First-principles data

Ca2Fe2OS2F2 (space group I4/mmm) by PET-OMat-S (machine-learned potential) -> lowest zone-center optical phonon frequency (negative if imaginary) 23.84 cm⁻¹
TaHfMo4 (space group P-3m1) by GAM -> near-Fermi-level density of states (DOS, window half-width ≈ 0.2 eV) 0.834 states/eV per atom
ordered AlP0.25As0.5Sb0.25 (space group R3m), +3% strain applied along the [0001] axis by DFT (LDA) -> energy difference ΔE with respect to the unstrained lattice 8.213 meV/atom, uniaxial stress (tension positive) 3.755 GPa
AgTaO3 (space group C2/m) by DFT-PBEsol -> V/N 14 Å³ per atom [observed: AgTaO3 (R3c): volume = 12.10 Å³/atom (diffraction)]
Sc6Ir3NiPd2 (space group Cmmm) by DFT-HSE06 -> near-Fermi-level density of states (DOS, window half-width ≈ 0.4 eV) 0.379 states/eV per atom, ΔE_mix vs. P4/mmm Sc2IrPd and P4/mmm Sc2IrNi 7.438 meV/atom
MgZn3S4 (space group P-43m) by evGW0@PBEsol -> computed minimum direct energy gap 3.730 eV [observed: Zn0.75Mg0.25S (alloy, P63mc): band gap = 3.95 eV (film, 300 K, optical transmission)]
NbRu2Pt (space group P4/mmm), shear strain of +2.25% between the [100] and [001] directions by PET-OMat-S (machine-learned potential) -> lowest zone-center optical phonon frequency (negative if imaginary) 117.4 cm⁻¹
NaClF2 (space group P63/mmc) by PET-MAD-S 1.6+D3(BJ) (machine-learned potential) -> V/N 17 Å³ per atom
MgCd2O3 (space group P-3m1), (0001) plane strained biaxially by +1.5% by DFT-r2SCAN -> cell parameter a 3.250 angstrom, unit-cell edge length c 7.931 angstrom, crystal density 6.801 g/cm³, mean NN distance 2.264 angstrom, shortest Mg–neighbor distance in the first coordination shell 2.186 angstrom, maximum first-shell bond length around magnesium 2.186 angstrom
ordered Na0.5Li0.5KS (space group C2) by DFT-PBEsol -> crystal density 1.900 g/cm³, mean NN distance 2.620 angstrom, cell parameter a 7.537 angstrom, unit-cell edge length b 6.238 angstrom, unit-cell edge length c 6.454 angstrom, lattice angle β of the conventional cell 97.13 deg
ordered Cd0.75Hg0.25Se0.25Te0.75 (space group R3m) by DFT-PBEsol (remark: without LO-TO splitting) -> maximum zone-center phonon frequency (no LO-TO splitting) 166 cm⁻¹
La2YO3 (space group P-3m1), (0001) plane strained biaxially by -2.4% by MACE-MPA-0 (machine-learned potential) (remark: without LO-TO splitting) -> maximum zone-center phonon frequency (no LO-TO splitting) 356 cm⁻¹
Cs2KIn2I5 (space group C2/m) by PET-MAD-S 1.6 (machine-learned potential) -> formation energy -1.4 eV/atom
Y4GaN5 (space group C2/m) by HISS -> V/N 13 Å³ per atom
MoAlSi (space group Fdd2) by optB88-vdW -> V/N 15 Å³ per atom
phi-AgIn2, -3% equibiaxial strain in (001), other strain components zero by DFT (LDA) -> near-Fermi-level density of states (DOS, window half-width ≈ 0.2 eV) 0.370 states/eV per atom